Simulation summary

According to revPBE, ZnPdMg2 [P4/mmm] (remark: without LO-TO splitting) has a highest Γ-point phonon frequency of 263 cm-1.
As measured, LiCl (Fm-3m) has a highest zone-centre phonon of 201 cm⁻¹ (film, far-infrared transmission). At the PET-OMAD-S (machine-learned potential) level, B1 lithium chloride (biaxially strained by +2% in the (110) plane) (remark: without LO-TO splitting) shows a highest Γ-point phonon frequency of 196 cm-1.
At the DFT-PBEsol level, AlRh [C2/m] shows a N(E) within ~0.2 eV of EF of 0.509 states/eV per atom and an average Fermi velocity of 5.056 10⁵ m/s.
At the DFT-PBE level, TaWIr2 [P4/mmm] shows a N(E) within ~0.2 eV of EF of 0.625 states/eV per atom and an average Fermi velocity of 6.216 10⁵ m/s.
At the GW (G₀W₀@PBE) level, HfSSe [C2/m] (+1.5% shear deformation between [010] and [001]) shows a calculated energy gap of 1.10 eV.
At the DFT-PBE level, In2CO [Fd-3m] shows an enthalpy of formation of 0.10 eV per atom.
According to MACE-MPA-0 (machine-learned potential), GaCa3 [Fm-3m] (P = 6 GPa) has a V/N of 24.9 Å3/atom.
At the DFT-PBEsol level, an ultrathin sheet of platinum diselenide (uniaxially strained in-plane by +2.4%, normal to a shortest lattice vector, remaining dimensions unchanged) shows a valence band maximum below the vacuum level of 5.67 eV.
In the lab, K2TiCl6 (Fm-3m) shows a volume of 26.08 Å³/atom (diffraction). At the MACE-MPA-0 (machine-learned potential) level, K2TiCl6 [P21/c] shows a V/N of 30.1 Å3/atom.
At the DFT-PBE level, SnRu4Si3 [R3] shows an enthalpy of formation of -0.37 eV per atom.
According to DFT (LDA), TaSbO5 [Pm] (remark: doubtful) has a V/N of 13.5 Å3/atom.
According to DFT (LDA), ZnCdTe2 [P3m1] (biaxially strained by +1.5% in the (0001) plane) has a strain energy Es of 3.779 meV/atom and an avg. in-plane stress (+ = tension) of 1.298 GPa.
According to DFT (LDA), PZT 50/50 [P4mm] (biaxially strained by +1% in the (001) plane) has a lattice parameter a of 4.006 Å, a c-axis length of 8.189 Å, a density of 8.205 g/cc, an average nearest-neighbor distance of 2.066 Å, a smallest first-neighbour distance of zirconium of 1.977 Å and a distance from Zr to its farthest first-shell neighbor of 2.046 Å.
At the DFT-r2SCAN level, 2H-cuprous aluminate [P63/mmc] shows an enthalpy of formation of -2.34 eV per atom.
According to GFN1-xTB (tight binding), SnSi2 [Cm] (+1.2% uniaxial strain along [100]) has a strain energy Es of 1.011 meV/atom and a tension-positive uniaxial stress of 1.084 GPa.
Experimentally, PbTiO3 (P4mm) has a volume of 12.67 Å³/atom (158 K, diffraction). At the WC level, cubic perovskite PTO shows a V/N of 12.1 Å3/atom.